Simulation summary

We ran DFT-PBEsol on Al5Ni [C2/m] and found that its V/N is 14.6 A^3/atom.

We ran DFT-PBEsol on MnPdLaGe2 [I-4m2] (at 5 GPa) and found that its V/N is 17.9 A^3/atom.

We ran PET-OMat-S (machine-learned potential) on ordered TaAs0.25P0.75 [Cm] and found that its V/N is 16.3 A^3/atom.

When ordered Sr0.75Ca0.25Br2 [I4/mmm] (uniaxial [001] strain of +1.5%) is calculated with r2SCAN+rVV10, the V/N is 32.6 A^3/atom.

We ran PET-MAD-S 1.6 (machine-learned potential) on antifluorite dimagnesium silicide (under biaxial strain of +2% in the (001) plane) and found that its V/N is 21.8 A^3/atom. When unstrained Mg2Si (Fm-3m) is measured, the volume is 21.34 Å³/atom (diffraction).

When Ag5CuHf6 [Cmm2] is calculated with r2SCAN+rVV10, the V/N is 18.7 A^3/atom.

We ran PET-MAD-S 1.6 (machine-learned potential) on GaB2P3 [P3m1] (+0.8% biaxial strain in the (0001) plane) and found that its V/N is 14.4 A^3/atom.

When scheelite-type lutetium vanadate [I41/a] (under biaxial strain of +1.2% in the (110) plane) is calculated with DFT-r2SCAN, the V/N is 11.5 A^3/atom. In experiments on unstrained LuVO4 (I41/amd), the volume is 12.80 Å³/atom (298 K, diffraction).

When Ni2CuAgO4 [P-6m2] is calculated with PET-OMat-S (machine-learned potential), the V/N is 11.5 A^3/atom.

We ran r2SCAN+D3(BJ) on YB [P21/m] and found that its V/N is 18.2 A^3/atom.

We ran WC on Pt3Ta [Pm-3m] and found that its V/N is 15.5 A^3/atom. As measured, Pt3Ta (Pmmn) has a volume of 15.39 Å³/atom (diffraction).

We ran DFT-PBEsol on Ga2ZnTi [C2/m] and found that its V/N is 14.6 A^3/atom.